At the BEEF-vdW level, Ti$_4$SnS$_{10}$ (space group C2/m, monoclinic) (remark: doubtful: it includes the strain energy of another functional's geometry) shows a formation energy of -1.13 eV/atom.

At the optPBE-vdW level, FeCo$_2$Ni$_9$ (space group P4/mmm, tetragonal) (under 8 GPa pressure) shows a magnetic moment of 0.94 μB/atom.

According to PET-OMat-S (machine-learned potential), ScIrCoGe (space group F-43m) has a lowest optical phonon at the zone centre (negative if imaginary) of 145.8 cm⁻¹.

At the GGA-PBEsol level, Sb$_6$TeSe$_3$ (space group Pm, monoclinic) ((100)-plane biaxial strain: +2.4%) shows a density of states within about 0.2 eV of the Fermi level of 0.395 states/eV per atom, an energy relative to the unstrained cell of 7.387 meV/atom and a mean in-plane stress, positive in tension of 1.765 GPa.

At the OFR2 level, Tl3CdBi (space group P21/m) shows a computed band gap of 0.00 eV.

At the r²SCAN level, KNaTl$_2$Cl$_8$ (space group I-4, tetragonal) (-3% uniaxial deformation along [100], cell otherwise fixed) (remark: doubtful) shows a hole mass (harmonic mean over directions) of 2.062 m_e.

According to r²SCAN+rVV10, Sc$_2$Ti$_2$MoAl$_3$ (space group I-4m2, tetragonal) has a density of states within about 0.2 eV of the Fermi level of 0.572 states/eV per atom.

At the RPA@PBEsol level, Pt$_2$FeCo (space group Imm2, orthorhombic) (remark: doubtful: it includes the strain energy of another functional's geometry) shows a formation energy of -0.13 eV/atom.

At the HSE06 level, Gd2AgZn (space group P4/mmm) (+2% biaxial strain in the (001) plane, other dimensions held) shows a magnetic moment of 3.83 μB/atom.

According to CHGNet 0.3.0 (machine-learned potential), UGe$_3$ (space group Pm-3m, cubic) has a shear modulus (Hill average) of 23.47 GPa, a Young's modulus (Hill average) of 64.05 GPa, an elastic constant C11 of 106.4 GPa, an elastic constant C12 of 64.86 GPa, an elastic constant C44 of 25.47 GPa and a Poisson's ratio (Hill average) of 0.364.

At the GGA-PBEsol level, LiIrSn2 (space group Cmcm) shows a density of states within about 0.2 eV of the Fermi level of 0.371 states/eV per atom.

According to GGA-PBEsol, Pb$_2$Sn$_2$HgS$_5$ (space group Cm, monoclinic) has an electron effective mass of 0.25 m_e.

At the GGA-PBEsol level, hcp Cu shows a volume of 11.4 Å³/atom. Experiment gives Cu (Fm-3m) a volume of 11.81 Å³/atom (diffraction).

At the TM level, InSnSb (space group Cm, monoclinic) shows a density of states within about 0.4 eV of the Fermi level of 0.444 states/eV per atom.

At the mBEEF level, PdPt5 (space group C2/m) shows a density of states within about 0.2 eV of the Fermi level of 1.677 states/eV per atom.

According to HSE06, chalcopyrite AgInSe$_2$ (space group I-42d, tetragonal) (uniaxially strained by +2.4% along [001]) has a mean transverse strain of -0.999 %.

According to HSE06, Co$_4$Au$_5$In (space group P4/mmm, tetragonal) (constrained to the Co$_4$Pt$_5$In lattice) (remark: doubtful: it relaxed to a cell whose proportions differ from the given one's by over 8%) has a magnetic moment of 0.90 μB/atom.

At the GGA-PBEsol level, CaI$_2$ (space group Pnma, orthorhombic) shows a computed band gap of 3.48 eV. Experiment gives CaI2 (P-3m1) a band gap of 6.0 eV.

At the r²SCAN level, Ir3RhPt2 (space group P3m1) shows a volume of 14.6 Å³/atom.

At the PET-OMat-S (machine-learned potential) level, YFeIn (space group C2/m, monoclinic) (remark: without LO-TO splitting) shows a highest zone-center phonon of 260 cm-1.

At the PBEsol+DMFT level, MnFeRhGe (space group F-43m, cubic) ((111)-plane biaxial strain: -1.6%) shows a largest lasting moment of a d shell in the paramagnet of 3.401 μB and a largest instantaneous moment of a d shell of 3.590 μB.

At the LDA level, Ti3Cu (space group Pm-3m) (+0.5% biaxial strain in the (110) plane) shows a density of states within about 0.2 eV of the Fermi level of 1.652 states/eV per atom, a mean Fermi velocity of 1.703 10⁵ m/s, an energy relative to the unstrained cell of 0.096 meV/atom and a mean in-plane stress, positive in tension of 0.343 GPa.

According to mTASK, Li2MgCdN2 (space group R3m) (on the lattice of Li2MgZnN2) has a computed smallest direct gap of 2.063 eV.

According to revTPSS, Zr$_2$WTi$_2$C$_5$ (space group R3m, rhombohedral) (uniaxially strained by +2% along [0001]) has a density of states within about 0.2 eV of the Fermi level of 0.233 states/eV per atom.